With PBE+U, we obtain for FeAs2F12 (space group #122) a heat of formation of -2.47 eV/atom. With PW91, we obtain for TlVC2 (space group #160) (remark: doubtful: it includes the strain energy of another functional's geometry) a heat of formation of 0.94 eV/atom. Calculations on Li2Bi2SO3 (space group Imm2) with r2SCAN+D3(BJ) yield a heat of formation of -1.31 eV/atom. With PBE, we obtain for Nb4CP3 (space group #156) (remark: doubtful: it includes the strain energy of another functional's geometry) a heat of formation of -0.72 eV/atom. With PET-OMat-S (machine-learned potential), we obtain for ZrTa2TiSi4 (space group Pmmm) a heat of formation of -0.36 eV/atom. With PBEsol, we obtain for CrTiCN (space group #8) a heat of formation of -0.86 eV/atom. Calculations on K3CoGe4 (space group #59) with PBE yield a heat of formation of -0.07 eV/atom. Calculations on Cd3ZnSe4 (space group #6) with LDA (remark: doubtful: it includes the strain energy of another functional's geometry) yield a heat of formation of -0.54 eV/atom. With r2SCAN+rVV10, we obtain for HgMgSe2 (space group #160) (remark: doubtful: it includes the strain energy of another functional's geometry) a heat of formation of -0.82 eV/atom. Calculations on CoNiGe4 (space group #166) with WC (remark: doubtful: it includes the strain energy of another functional's geometry) yield a heat of formation of -0.23 eV/atom. With revPBE, we obtain for NaBaHfBiO6 (space group #216) (remark: doubtful: it includes the strain energy of another functional's geometry) a heat of formation of -2.11 eV/atom. With MACE-MPA-0 (machine-learned potential), we obtain for HfZr2TiSe8 (space group #115) a heat of formation of -0.96 eV/atom. As measured, YNi5 (P6/mmm) has a formation enthalpy of -0.3534 eV/atom (298 K, experimental value quoted from Pasturel et al.). Calculations on YNi5 (space group P6/mmm) with SevenNet-l3i5 (machine-learned potential) yield a heat of formation of -0.34 eV/atom. Calculations on ZrTiH2 (space group #6) with PET-MAD-S 1.6 (machine-learned potential) yield a heat of formation of -0.41 eV/atom. With PBEsol, we obtain for Mo2Se3Te (space group #31) (remark: doubtful: it includes the strain energy of another functional's geometry) a heat of formation of -0.60 eV/atom. Calculations on Ti6CN5 (space group #164) with PBEsol (remark: doubtful: it includes the strain energy of another functional's geometry) yield a heat of formation of -1.75 eV/atom. Calculations on a two-dimensional structure of HfSnTe4 with PBE yield a heat of formation of -0.44 eV/atom. Calculations on Ge3Si7 (space group #8) with LDA yield a heat of formation of 0.01 eV/atom. Calculations on GeBiSbS4 (space group I-4m2) with PBE yield a heat of formation of -0.19 eV/atom. Calculations on potassium bismuth disulfide (space group #166) with LDA (remark: doubtful: it includes the strain energy of another functional's geometry) yield a heat of formation of -0.90 eV/atom. With PET-MAD-S 1.6 (machine-learned potential), we obtain for 2H-germanium carbide (initially wurtzite) a heat of formation of 0.36 eV/atom. Calculations on ScGeInTe4 (space group #119) with PET-MAD-S 1.6 (machine-learned potential) yield a heat of formation of -0.53 eV/atom. Calculations on Al4Te2SeS (space group #156) with PBE+D3 (remark: doubtful: it includes the strain energy of another functional's geometry) yield a heat of formation of -0.53 eV/atom. With PBE, we obtain for TaLi2 (space group Cmmm) (remark: doubtful: it includes the strain energy of another functional's geometry) a heat of formation of 0.41 eV/atom. With PBE, we obtain for Ti4Ta2CN (space group #164) a heat of formation of -0.73 eV/atom. Calculations on TiFe3O6 (space group #146) with PBE yield a heat of formation of -1.72 eV/atom. Calculations on AuScCl4 (space group C2/m) with PET-OMat-S+D3(BJ) (machine-learned potential) yield a heat of formation of -1.56 eV/atom. With LDA, we obtain for Cu2PdH2 (space group #139) (remark: doubtful: it includes the strain energy of another functional's geometry) a heat of formation of -0.04 eV/atom. With PET-OMat-S (machine-learned potential), we obtain for CoSbS2Te2 (space group #187) a heat of formation of 0.07 eV/atom. With PBE+D3(BJ), we obtain for CdPTe3 (space group C2/m) a heat of formation of -0.03 eV/atom. With revPBE, we obtain for HfGeSi2O8 (space group #17) (remark: doubtful: it includes the strain energy of another functional's geometry) a heat of formation of -2.28 eV/atom. With PBEsol, we obtain for Zn7HgSe6Te2 (space group #38) a heat of formation of -0.53 eV/atom.